Computed values

| Formula | Space group | System | Functional | Remark | Result | experiment |
|---|---|---|---|---|---|---|
| alpha-Mg | - | - | r²SCAN+D4 | - | bulk modulus B_0 40 GPa | bulk modulus = 34 GPa (polycrystal, 298 K, approximate) |
| NaAsS₂ | P2₁/c, no. 14 | - | LAK | - | cell parameter a 5.846 Å; length of lattice vector b 11.556 Å; c 5.653 Å; lattice parameter β 90.10 deg | - |
| spinel CdCr2O4 | Fd-3m | - | r2SCAN | - | V/N 11 Å3/atom | volume = 11.34 Å³/atom (diffraction) |
| MoI₂ | Cmce, no. 64 | - | HSE06+D3 | - | m_spin(Mo) 0.00 μ_B | - |
| ZrSe3 | P21/m | - | r²SCANh | - | electronic contribution to the dielectric constant 7.87 | - |
| ferroelectric LiNbO₃ | - | - | optB88-vdW | - | rigidity modulus μ of the isotropic aggregate 65.8 GPa; aggregate Young's modulus 166 GPa; isotropic Poisson ratio ν 0.260; elastic stiffness c11 202 GPa; elastic stiffness c12 63.7 GPa; elastic stiffness c13 69.4 GPa | shear modulus = 68 GPa, Young's modulus = 170 GPa, Poisson's ratio = 0.258 (trigonal, single crystal, 293 K, Hill average of single-crystal constants, adiabatic, resonance), C11 = 203 GPa (single crystal), C12 = 53 GPa (trigonal, single crystal, 298 K), C13 = 75 GPa (single crystal, constant field) |
| pyrite-type NiS2 | Pa-3 | - | LAK | in its own antiferromagnetic order | net spin moment 0.0 μB/atom | - |
| alpha-Sb₂Te₃ | - | - | MS2 | - | elastic stiffness c33 1.8 GPa; elastic stiffness c44 12.3 GPa; elastic stiffness c66 24.5 GPa | - |
| alpha-Al₂O₃ | - | - | r²SCAN0 | - | ΔH_f -3.4 eV/atom | formation enthalpy = -399.09 kcal/mol, or -3.4612 eV/atom (corundum (α), 298 K) |
| Li₂ZnGe | F-43m, no. 216 | - | vdW-DF3-opt2 | - | cell parameter a 6.115 Å | a = 6.14 Å |
| Tl₃AsSe₃ | R3m, no. 160 | - | vdW-DF3-opt2 | - | rigidity modulus μ of the isotropic aggregate 7.15 GPa; aggregate Young's modulus 19.5 GPa; isotropic Poisson ratio ν 0.361; elastic stiffness c11 31.8 GPa; elastic stiffness c12 17.2 GPa; elastic stiffness c13 19.9 GPa | C11 = 33.9 GPa (acoustic velocity) |
| BaY₂ZnO₅ | Pnma, no. 62 | - | HSEsol | - | electronic contribution to the dielectric constant 4.02 | - |
| δ-Er2S3 | P21/m | - | PBE | 4f levels left out | computed minimum direct band gap 1.47 eV | band gap = 2.58 eV (monoclinic, single crystal) |
| Na₂Ti₂As₂O | I4/mmm, no. 139 | - | HSE06+D3 | - | computed bandgap energy 0.4 eV | - |
| chalcopyrite ZnGeAs₂ | - | on the r2SCAN structure | r²SCAN with independent particles and HSE06's gap, where absorption reaches 1 per μm | - | computed E_g,opt 1.16 eV | band gap = 1.15 eV (chalcopyrite, 300 K) |
| tetragonal scheelite BiVO₄ | I4₁/a, no. 88 | - | rev-vdW-DF2 | - | V/N 13 Å3/atom | BiVO4 (Pbcn): volume = 13.51 Å³/atom (diffraction) |